At the GGA-PBE level, CsRbPtCl₆ (F4̄3m) (at 3 GPa) shows a lattice constant a of 9.802 Å, a density of 4.415 g/cm³, a mean distance to the nearest neighbour of 2.590 Å, a shortest distance from Cs to its first shell of neighbours of 3.467 Å, a longest distance from Cs to its first shell of neighbours of 3.467 Å and a change in volume of -16.12 %.
At the SevenNet-l3i5 (machine-learned potential) level, GeBiSbTe₄ (P2) (+2.4% biaxial strain in the (001) plane, other dimensions held) shows an energy relative to the unstrained cell of 6.241 meV/atom and a mean in-plane stress, positive in tension of 1.149 GPa.
At the GGA-PBE level, ordered Mg₀.₅Cd₀.₅C₆ (P6/mmm) (remark: doubtful) shows a density of states within about 0.4 eV of the Fermi level of 0.142 states/eV per atom.
According to r²SCAN+D3(BJ), Se5S (P1) (+1% uniaxial strain along [001]) has a lattice constant b of 6.495 Å, a lattice constant c of 6.631 Å, a density of 4.402 g/cm³, a mean distance to the nearest neighbour of 2.303 Å, a shortest distance from S to its first shell of neighbours of 2.230 Å and a longest distance from S to its first shell of neighbours of 2.234 Å.
According to PET-OMAD-S (machine-learned potential), Zr5Al2C3 (R-3m) has a shear modulus (Hill average) of 83.34 GPa, a Young's modulus (Hill average) of 204.2 GPa, an elastic constant C11 of 251.3 GPa, an elastic constant C12 of 75.38 GPa, an elastic constant C13 of 67.64 GPa and an elastic constant C33 of 198.1 GPa.
According to r²SCAN+D3(BJ), Al₈Te₂Se₃S₃ (Cm) (-1.5% biaxial strain in the (100) plane) has a calculated band gap of 1.32 eV.
According to LDA, B₄N₃P (P3m1) has a volume of 7.0 Å³/atom.
According to PET-OMat-S (machine-learned potential), W₃Cr₃Ga₂ (Pmm2) has a bulk modulus of 203 GPa.
According to GGA-PBE, ordered Ga₀.₅In₀.₅Sb (P3m1) (remark: without LO-TO splitting) has a highest zone-center phonon of 195 cm-1.
According to LDA, Mg₃AsH₃ (Pm3̄m) has a formation energy of -0.15 eV/atom.
According to GGA-PBEsol, a two-dimensional crystal of In₂GaAlSe₆ (+6% biaxial strain in its plane) has an electron effective mass of 0.35 m_e.
At the rev-vdW-DF2 level, ordered VSe₀.₅S₀.₅ (C2/m) (remark: doubtful: it includes the strain energy of another functional's geometry) shows a formation energy of -0.80 eV/atom.
At the GGA-PBE level, In2YAlN4 (P3m1) shows a calculated smallest direct gap of 0.743 eV.
Measurements on PbS (Fm-3m) find a volume of 26.06 Å³/atom (250 K, diffraction). According to GGA-PBE, galena (PbS) has a volume of 27.0 Å³/atom.
According to HSE, GeSiP2 (P3m1) has a calculated smallest direct gap of 1.704 eV.
At the GW (G0W0@PBE) level, Al₃PAsSb (P3m1) shows a calculated band gap of 1.06 eV.